With PBEsol, we obtain for an Ir-for-Pt substitution (next to 4 Pt and 8 W) in PtW in Amm2, #38 (1 of 18 replaced) a density of states within about 0.4 eV of the Fermi energy of 0.598 states/eV per atom.
Calculations on Hf2NiSi2 in P4/mbm with PBEsol yield a density of states within about 0.4 eV of the Fermi energy of 0.395 states/eV per atom, a shear modulus (VRH average) of 98.91 GPa, a modulus of elasticity (Hill average) of 248.8 GPa, a C11 of 256.7 GPa, a C12 of 120.7 GPa and a C13 of 128.7 GPa.
With r2SCAN, we obtain for a sheet of NbS2Te2W a density of states within about 0.4 eV of the Fermi energy of 0.510 states/eV per atom.
With LDA, we obtain for the neutral N interstitial in ordered Zr0.8Ti0.2C in R-3m, #166 (supercell size: 30 atoms) a density of states within about 0.4 eV of the Fermi energy of 0.190 states/eV per atom.
Calculations on a neutral As vacancy defect in As2Cu2Y in P-3m1, #164 (supercell size: 30 atoms) with r2SCAN yield a density of states within about 0.4 eV of the Fermi energy of 0.344 states/eV per atom.
With PBEsol, we obtain for a Hg-for-Al substitution (next to 6 Ni) in AlCuNiZr in P-3m1, #164 (1 of 8 replaced) a density of states within about 0.4 eV of the Fermi energy of 0.582 states/eV per atom.
Calculations on the neutral H interstitial in CsCuF3 in I4/mcm, #140 (supercell size: 30 atoms) with LDA yield a density of states within about 0.4 eV of the Fermi energy of 0.269 states/eV per atom.
With PBEsol, we obtain for a Zn-for-Ni substitution (next to 4 B, 4 Fe and 7 Ni) in B2FeNi3 in C2, #5 (8.33% Zn-doped) a density of states within about 0.4 eV of the Fermi energy of 0.671 states/eV per atom, a spin polarization P close to the Fermi level of -25.55 %, a total spin magnetic moment of the cell of 8.058 μ_B and a maximum spin magnetic moment on a single atom of 1.949 μ_B.
Calculations on a Cd-for-Ca substitution in CaGe2PtSi in I4mm, #107 (1 of 5 replaced) with r²SCAN+SOC yield a density of states within about 0.4 eV of the Fermi energy of 0.298 states/eV per atom.
With optPBE-vdW, we obtain for an Al-for-Ta substitution in SiTa2 in I4/mcm, #140 (1 of 16 replaced) a density of states within about 0.4 eV of the Fermi energy of 0.579 states/eV per atom.
Calculations on AuPdZr2 in P4/mmm, #123 with optB88-vdW yield a density of states within about 0.4 eV of the Fermi energy of 0.998 states/eV per atom.
Calculations on a S-for-N substitution in ordered Ta0.5Nb0.5N in P-3m1, #164 (12.5% S-doped) with r2SCAN yield a density of states within about 0.4 eV of the Fermi energy of 0.329 states/eV per atom.
Calculations on a Pt-for-Al substitution in Heusler AlCu2Ti (1 of 8 replaced) with r2SCAN yield a density of states within about 0.4 eV of the Fermi energy of 0.377 states/eV per atom.
Calculations on a Cu-for-Rh substitution in RhSnZr6 in Pm-3, #200 (1 of 4 replaced) with r2SCAN yield a density of states within about 0.4 eV of the Fermi energy of 1.012 states/eV per atom.
With HSE06, we obtain for a neutral O interstitial in Ir2ZnGa in P4/mmm (32-atom cell) a density of states within about 0.4 eV of the Fermi energy of 0.211 states/eV per atom.
Calculations on neutral antisite P on the As sublattice (site 1 of 3) in Al5As3InP3 in P3m1, #156 (supercell size: 36 atoms) with HSE06 yield a density of states within about 0.4 eV of the Fermi energy of 0.163 states/eV per atom.
Calculations on Heusler Co2FeSi with LDA yield a density of states within about 0.4 eV of the Fermi energy of 1.263 states/eV per atom, a spin polarization P close to the Fermi level of -65.22 % and a maximum spin magnetic moment on a single atom of 2.511 μ_B. As measured, it has an ordered moment of 2.6 μB (L2_1 full Heusler, for Fe, 300 K, XMCD at L2).
With HSE06, we obtain for Au3BaBi3 in P63/m, #176 a density of states within about 0.4 eV of the Fermi energy of 0.300 states/eV per atom.
With HSE06, we obtain for AuMg2Zn3 in R-3m, #166 a density of states within about 0.4 eV of the Fermi energy of 0.223 states/eV per atom.
With PBEsol+U, we obtain for a Ti-for-Sc substitution in Co3GaSc2 in R-3m, #166 (1 of 8 replaced) a density of states within about 0.4 eV of the Fermi energy of 1.242 states/eV per atom.
Calculations on a neutral Nb vacancy defect (site 3 of 3) in AlC4HfNb6 in P-6m2, #187 (supercell size: 48 atoms) with r²SCAN-L yield a density of states within about 0.4 eV of the Fermi energy of 0.499 states/eV per atom.
With vdW-DF3-opt2, we obtain for MoV9W in Cm, #8 a density of states within about 0.4 eV of the Fermi energy of 1.364 states/eV per atom and an energy relative to the composition-weighted average of V9Mo2 and V9W2 in their C2/m forms of 0.655 meV atom⁻¹.
With optB86b-vdW, we obtain for Si substituting for Ge in Rh3Ge2 in P-3m1 (1 in 12) (remark: doubtful) a density of states within about 0.4 eV of the Fermi energy of 0.317 states/eV per atom.
Calculations on Ta7Mo in P4/mmm with rev-vdW-DF2 yield a density of states within about 0.4 eV of the Fermi energy of 1.211 states/eV per atom.